How well do first-principles methods describe FeN2 (Pnnm)?

Bulk modulus: calculated: DFT (r2SCAN) 203 GPa; DFT (PBE) 271 GPa; DFT (PBEsol) 321.3 GPa | measured: 344 GPa (powder X-ray diffraction in a diamond anvil cell)